crystal & space group & system & functional & result & observed \\
\hline
CaCl2 & P42/mnm & - & r2SCAN & crystal density 2.16 g cm⁻³; formation energy with respect to competing phases -251 meV per atom; E_coh per atom 4.30 eV per atom & CaCl2 (Pnnm): cohesive energy 4.17 eV per atom (heats of formation); CaCl2 (hydrophilite, Pnnm): density 2.2 g/cm³ (X-ray) \\
Co2MnSiO6 & P-1 & - & r²SCAN+U & V/N 10.2 Å3/atom & - \\
LiFe3PdAl5 & R3m, No. 160 & double counting: fixed, kelvin: 600 & PBEsol+DMFT at 600 K with a fixed double counting, paramagnetic & DMFT-calculated electronic gap of the paramagnet 0.0 eV; DMFT mass renormalization 1.76; DMFT electronic specific heat coefficient per formula unit 45.4 mJ/(mol K²); largest long-time local moment (z component, paramagnetic DMFT) 0.79 Bohr magnetons; largest equal-time local moment ⟨m_z²⟩^(1/2) from dynamical mean-field theory (DMFT) 1.82 Bohr magnetons & - \\
Li7AsO2 & Fd-3m, No. 227 & - & r2SCAN & magnetic moment per atom 0.00 μ_B/atom & - \\
CrAuAl2 & P-1, No. 2 & - & r2SCAN & maximum on-site magnetic moment 3.07 Bohr magnetons; volume magnetization μ0M 0.00 T; modulus of the electron spin polarization P(EF) 0.00 %; energy of the lowest non-ferromagnetic order relative to the ferromagnetic state -94 meV per magnetic atom & - \\
Nb2VSe9 & P2_1/m, No. 11 & (001) facet & r²SCAN+rVV10 & surface energy per unit area 0.29 J/m2 & - \\
Ca2Cu5N3 & Pmmm, No. 47 & - & r2SCAN & V/N 13.8 Å3/atom & - \\
HfSnSe3 & R3m, No. 160 & (0001) facet & r²SCAN+rVV10 & surface energy per unit area 0.15 J/m2 & - \\
Rb7TlGe7SiTe12 & R3, No. 146 & - & HSE06 & calculated band gap 2.08 eV & - \\
CuNi9O10 & P-1, No. 2 & (120) facet & r²SCAN+U & surface energy per unit area 1.01 J/m2 & - \\
SrV2H7 & C2/c, No. 15 & - & r2SCAN & V/N 9.7 Å3/atom & - \\
Ru3Ge & P2_1, No. 4 & - & r2SCAN & formation energy from the elements -0.08 eV per atom & - \\
copper metasilicate & Pmma, No. 51 & - & r2SCAN & V/N 11.7 Å3/atom & CuSiO3 (R-3): volume 15.50 Å³/atom (diffraction) \\
aluminum niobate & P2/c, No. 13 & - & r2SCAN & calculated band gap 3.53 eV & - \\
Al4Ge3 & Amm2, No. 38 & - & r2SCAN & crystal density 4.08 g cm⁻³; formation energy with respect to competing phases 18 meV per atom; E_coh per atom 3.70 eV per atom; total density of states (TDOS) at EF 0.23 per eV per atom & - \\
Rb2(NH2)Cl & P2_1/m, No. 11 & - & r²SCAN+rVV10 & crystal density 2.86 g cm⁻³; E_coh per atom 3.11 eV per atom & - \\
Ti5GeSb2 & I4/mcm, No. 140 & - & r2SCAN & V/N 17.5 Å3/atom & - \\
In2CrTe6 & C2/c, No. 15 & - & r²SCAN+rVV10 & V/N 32.6 Å3/atom & - \\
Na2HfS3 & C2/m, No. 12 & - & HSE06 & calculated minimum vertical gap between the valence and conduction bands 3.19 eV; crystal density 4.25 g cm⁻³; formation energy with respect to competing phases -165 meV per atom & - \\
Li10Rh2H7 & P4/mmm, No. 123 & - & r2SCAN & V/N 9.9 Å3/atom & - \\
CrVO5 & P4/n, No. 85 & - & derived from the RPA on the spins' coupling (on r²SCAN+U's orbitals) & ΔE_RPA = E(FM) − E(lowest antiparallel order) 30 meV per magnetic atom & - \\
Zn3O2Te & P1 & - & r²SCAN+rVV10 & formation energy from the elements -1.21 eV per atom & - \\
SrSnNbN3 & Pnma & - & r2SCAN & V/N 18.6 Å3/atom & - \\
Al3Si4Sb3 & P2_1, No. 4 & - & r²SCAN+rVV10 & V/N 25.9 Å3/atom & - \\